DFT results

1. LiSmS2 (100) [No. 141]: r²SCAN (remark: 4f levels left out) ionization potential 5.50 eV
2. In6MoO12 (0001) [No. 148]: r²SCAN ionization potential 7.13 eV
3. FeCo2 [I4/mmm], (110) surface: r²SCAN surface energy 2.62 J/m²
4. CaCd2P2 [No. 164]: HSE06 with spin-orbit coupling where it matters, at 300 K density-of-states mass of the holes in HSE06 0.70 mₑ
5. ZnBeGe2N4 [No. 7]: r²SCAN formation energy -0.51 eV per atom
6. SrGe2O5 [No. 64]: HSE06 complexity factor of the electrons in HSE06 1, electron mass in HSE06, in the lightest direction 0.28 mₑ, electron mass in HSE06, in the heaviest direction 0.43 mₑ, least vertical distance from the electrons' band to the next, near its edge, in HSE06 0.76 eV, assured complexity factor of the electrons in HSE06 1, assured density-of-states mass of the electrons in HSE06 0.32 mₑ
7. Pd6Ag5Sn [P2/m], (20-1) surface: RPBE work function 4.49 eV
8. B2 HfRu [Pm-3m], (110) surface: r²SCAN surface energy 2.54 J/m²
9. Ba3SbP [P21/c], start: r²SCAN: G0W0 from r2SCAN least direct gap by G0W0 from r2SCAN 1.43 eV, excess of the least direct gap over the band gap by G0W0 from r2SCAN 0.03 eV
10. orthorhombic LaGaO3, magnesium in an interstitial position: r2SCAN, against HSE06's band edges defect's deepest level, from the nearer band edge 0.87 eV
11. Ag2CdIn2Sn [No. 160]: r2SCAN+rVV10 elongation of the equilibrium shape 1, flatness of the equilibrium shape 1.05, share of the equilibrium shape on its main form of face 22 %, mean surface energy of the equilibrium shape 0.782 J/m², formation energy of a 5 nm particle 0.142 eV per atom, sphericity of the equilibrium shape 0.98
12. ZrNbN2 [No. 123]: r2SCAN+rVV10 density 7.78 g/cm³, energy above competing phases 132 meV/atom, cohesive energy 7.18 eV/atom, states at Fermi level 0.44 per eV per atom
13. SrMg8Cd15S24 (-111) [No. 1]: r²SCAN surface energy 0.49 J/m²
14. SrGd2O4 [No. 62], selenium in an interstitial position: r²SCAN binding energy of one added Se atom -3.46 eV, volume that one added Se atom takes up 36.6 Å³, change of the cell's net moment with one Se atom added 0.00 μB
15. YSc2Mg2 [I4/mmm]: PBEsol bulk modulus 48 GPa
16. Ti4BeN2 [No. 63]: HSE06 computed band gap 0.00 eV
17. chalcopyrite CuGaTe2 [No. 122]: the study of doping limits (r2SCAN+rVV10, against HSE06's band edges) n-type doping limit below the conduction-band bottom 0.764 eV, p-type doping limit above the valence-band top -0.41 eV
18. SmFe2Co2B [No. 35]: r²SCAN volume 13.1 Å³ per atom
19. NaPd2Ag (114) [No. 139]: r²SCAN work function 3.68 eV
20. Ir2AlGe2 (0001) [No. 164]: r²SCAN surface energy 0.97 J/m²
21. Tl2Cu2SnTe4 [No. 42], neutral vacant copper site: r²SCAN change of the net moment by a vacancy 0.00 μB
22. Ni3V2O8 [Cmce]: r²SCAN computed band gap 2.03 eV [experiment: band gap 2.35 eV (Kagome staircase, commensurate antiferromagnetic state, single crystal, 1.6 K, optical absorption)]
23. ZnAlAsSe [No. 160]: r²SCAN volume 22.8 Å³ per atom
24. K2ZnSnTe4 (110) [No. 121]: r²SCAN surface energy 0.20 J/m²